{"formula": "WMoO6", "sg": "P4/n", "xc": "revPBE", "remark": "doubtful", "effective mass of electrons [m_e]": 0.24}
{"formula": "rhodium metal (Rh)", "xc": "DFT-PBEsol", "volume [Å^3/atom]": 13.6, "observed": "volume = 13.75 Å³/atom (diffraction)"}
{"formula": "lanthanum scandate (LaScO3)", "sg": "C2/m", "case": "at 6 GPa", "xc": "DFT-PBE", "remark": "doubtful", "reciprocal of the direction-averaged inverse hole effective mass [m_e]": 2.071}
{"formula": "VTa2NbS8", "sg": "Pmmm", "case": "-2% biaxial strain in the (001) plane", "xc": "DFT-PBEsol", "net magnetic moment μ [μ_B/atom]": 0.03}
{"formula": "WSeTe", "sg": "P63mc", "case": "-1% uniaxial strain along [11-20]", "xc": "PBE+D3(BJ)", "average transverse strain [%]": 0.160}
{"formula": "tetragonal rutile stannic oxide", "xc": "GLLB-SC", "computed band gap Eg [eV]": 2.63, "observed": "band gap = 3.59 eV (rutile, direct forbidden)"}
{"formula": "Y3AlO6", "sg": "Cm", "xc": "MACE-MPA-0 (machine-learned potential)", "remark": "without LO-TO splitting", "highest optical phonon frequency at Γ [cm-1]": 774}
{"formula": "HfW2N3", "sg": "P-3m1", "xc": "DFT-PBEsol", "volume [Å^3/atom]": 10.4}
{"formula": "RhCo", "sg": "P-6m2", "xc": "DFT-PBEsol", "cell length a [angstrom]": 2.620, "c-axis length [angstrom]": 4.138, "ρ [g cm⁻³]": 10.93, "mean distance to the closest neighbouring atom [angstrom]": 2.563, "distance from rhodium to the closest atom in its first coordination shell [angstrom]": 2.563, "first-shell Rh bond distance (max.) [angstrom]": 2.620}
{"formula": "ordered Ta0.5Nb0.5As0.5P0.5", "sg": "Imm2", "case": "-1.5% biaxial strain in the (001) plane", "xc": "vdW-DF", "average Fermi velocity [10⁵ m/s]": 3.340}
{"formula": "AsSbSeTe2", "sg": "C2/m", "xc": "PBE+D3(BJ)", "⟨d⟩ from the As site to its 6 NNs [angstrom]": 2.874}
{"formula": "rocksalt lutetium monosulfide", "sg": "Fm-3m", "xc": "DFT-PBEsol", "volume [Å^3/atom]": 18.7, "observed": "volume = 18.82 Å³/atom (diffraction)"}
{"formula": "ordered In0.75Sc0.25N", "sg": "Pc", "xc": "DFT (LDA)", "effective mass of electrons [m_e]": 0.17}
{"formula": "ordered Mg0.25Cd0.25Zn0.5S", "sg": "P3m1", "case": "-1.5% uniaxial strain along [11-20]", "xc": "DFT-PBE", "average transverse strain [%]": 0.402}
{"formula": "Al3As2Sb", "sg": "P3m1", "case": "-1% biaxial strain in the (0001) plane", "xc": "DFT-r2SCAN", "lattice strain Δd/d0 of the (0001) planes [%]": 0.435}
{"formula": "ordered AlP0.25As0.25Sb0.5", "sg": "Cm", "case": "+2% biaxial strain in the (100) plane", "xc": "DFT-r2SCAN", "remark": "without LO-TO splitting", "highest optical phonon frequency at Γ [cm-1]": 407}
{"formula": "wurtzite AlN", "sg": "P63mc", "xc": "DFT-PBEsol", "frequency of the lowest Γ-point optical mode (negative values denote imaginary frequencies) [cm-1]": 235.8}
{"formula": "KFeTe2", "sg": "C2/c", "xc": "PBE+U", "remark": "doubtful", "effective mass of electrons [m_e]": 1.27}
{"formula": "L12 Fe3Ni", "sg": "Pm-3m", "xc": "PET-OMat-S (machine-learned potential)", "aggregate compressional wave velocity VP [km s⁻¹]": 4.680, "aggregate shear-wave velocity VS [km s⁻¹]": 2.742, "θD from elastic constants [K]": 414.1}
{"formula": "pseudobrookite magnesium dititanate", "xc": "TPSS", "remark": "doubtful: it includes the strain energy of another functional's geometry", "ΔEf [eV/atom]": -3.06, "observed": "formation enthalpy = -2509 kJ/mol, or -3.251 eV/atom (298 K, NIST-JANAF thermochemical tables)"}
{"formula": "CoTa2", "sg": "Fm-3m", "xc": "EAM (force field)", "remark": "without LO-TO splitting", "highest optical phonon frequency at Γ [cm-1]": 252}
{"formula": "cadmium(II) fluoride (CdF2)", "case": "two-dimensional crystal", "xc": "DFT (LDA)", "electron affinity χ [eV]": 5.34}
{"formula": "cobalt (Co)", "sg": "Fm-3m", "case": "+2.4% biaxial strain in the (001) plane, other dimensions held", "xc": "EAM (force field)", "total energy per atom referenced to zero strain [meV per atom]": 16.88, "⟨σ∥⟩ (tension positive) [GPa]": 9.455}
{"formula": "CoPd3Ni2Si3", "sg": "P3m1", "xc": "DFT-r2SCAN", "ΔEf [eV/atom]": -0.22}
{"formula": "CoNiSi4", "sg": "C2/m", "case": "-4.5% biaxial strain in the (010) plane", "xc": "PET-OMAD-S (machine-learned potential)", "total energy per atom referenced to zero strain [meV per atom]": 56.91, "⟨σ∥⟩ (tension positive) [GPa]": -17.57}
{"formula": "Ga2OTeI2", "sg": "Pmm2", "case": "on the lattice of Cr2OTeI2", "xc": "DFT-PBEsol", "electronic density of states near the Fermi level (within about 0.2 eV) [states/eV per atom]": 0.341}
{"formula": "ZrWSiN", "sg": "R3m", "xc": "DFT (LDA)", "ρ [g cm⁻³]": 9.591, "mean distance to the closest neighbouring atom [angstrom]": 2.254, "cell length a [angstrom]": 3.171, "c-axis length [angstrom]": 18.92, "⟨d⟩ from the W site to its 3 NNs [angstrom]": 2.097}
{"formula": "Al3B3N4As2", "sg": "P3m1", "xc": "DFT (LDA)", "electronic density of states near the Fermi level (within about 0.4 eV) [states/eV per atom]": 0.127}
{"formula": "Na3H6PO7", "sg": "R3", "xc": "DFT-PBE", "volume [Å^3/atom]": 9.4}
{"formula": "SnSiSe4", "sg": "C2", "case": "-4.5% biaxial strain in the (010) plane, other dimensions held", "xc": "DFT-PBEsol", "mean distance to the closest neighbouring atom [angstrom]": 2.341, "distance from silicon to the closest atom in its first coordination shell [angstrom]": 2.253, "first-shell Si bond distance (max.) [angstrom]": 2.291}
{"formula": "titanium tribromide (TiBr3)", "case": "two-dimensional crystal, +0.75% uniaxial strain along a shortest lattice vector", "xc": "DFT-PBE", "electronic density of states near the Fermi level (within about 0.2 eV) [states/eV per atom]": 0.491, "electron spin polarization in an energy window around EF [%]": 99.96, "largest atomic spin magnetic moment [Bohr magnetons]": 0.744, "total energy per atom referenced to zero strain [meV per atom]": 0.267, "uniaxial stress (tension positive) [N/m]": 0.191}
{"formula": "MoNbCN", "sg": "Pmm2", "xc": "DFT-PBE", "remark": "doubtful: it includes the strain energy of another functional's geometry", "ΔEf [eV/atom]": -0.60}